DFT results

At the HSE06 hybrid DFT level, ordered Cu₂Cd₀.₅Zn₀.₅SnS₄ (No. 5) shows a cell volume per atom of 20.8 Å^3/atom.
At the r2SCAN meta-GGA level, HfZr₄N₄ (No. 12) shows a cell volume per atom of 13.3 Å^3/atom.
At the r2SCAN meta-GGA level, Fe₃GeTe₂ (No. 194) shows a cell volume per atom of 20.3 Å^3/atom.
According to r2SCAN meta-GGA, Zr₂₁S₈ (No. 87) has a cell volume per atom of 19.8 Å^3/atom.
According to r2SCAN meta-GGA, ordered Al₂Ge₀.₅Si₁.₅O₇ (No. 3) (spin-restricted) has a cell volume per atom of 10.7 Å^3/atom.
At the r2SCAN0 level, Y₁₆Al₁₅TiO₄₈ (No. 2) shows a cell volume per atom of 10.1 Å^3/atom.
At the r2SCAN meta-GGA level, Fe3Ni4Ga (P4/mmm) shows a cell volume per atom of 11.4 Å^3/atom.
According to r2SCAN+rVV10, ordered Mg₀.₅Zn₀.₅SnAs₂ (No. 82) has a cell volume per atom of 26.1 Å^3/atom.
According to DFT (PBEsol), CsCl-type LiPd (Pm-3m) has a cell volume per atom of 12.7 Å^3/atom. Experimentally, it has a volume of 13.31 Å³/atom (diffraction).
According to r2SCAN meta-GGA, LaRh3B (Pm-3m) has a cell volume per atom of 15.4 Å^3/atom. In experiments on it, the volume is 15.42 Å³/atom (diffraction).
At the DFT (PBEsol) level, Tb₂MgGe₂ (No. 127) shows a cell volume per atom of 21.9 Å^3/atom.
At the HSE06 hybrid DFT level, BiInS₂ (No. 166) shows a cell volume per atom of 26.5 Å^3/atom.